At the r²SCAN level, the Cu-Au-In compound Cu2Au5In (space group I4/mmm) shows a mean atomic volume of 16.6 Å3/atom.

At the r²SCAN level, the Sm-Ti-Ir compound SmTi2Ir2 (space group I4/mmm) shows a mean atomic volume of 19.4 Å3/atom.

At the r²SCAN+rVV10 level, Sc4C2Br5 (space group C2/m) shows a mean atomic volume of 21.2 Å3/atom.

According to r²SCAN+rVV10, C6N16 (space group P63/m) has a mean atomic volume of 12.0 Å3/atom. In the lab, it shows a volume of 12.27 Å³/atom (190 K, diffraction).

According to r²SCAN, ZrW31 (space group Fm-3m) has a mean atomic volume of 16.0 Å3/atom.

According to r²SCAN, Ti5In2Al (space group I4/mmm) has a mean atomic volume of 18.0 Å3/atom.

At the r²SCAN level, Nb2O5 (niobium oxide) (space group C2) shows a mean atomic volume of 11.3 Å3/atom. Experimentally, Nb2O5 (C2/c) has a volume of 11.91 Å³/atom (diffraction).

At the HSE level, Sr15CaSn16O48 (strontium calcium tin oxide) (space group I-42m) shows a mean atomic volume of 13.2 Å3/atom.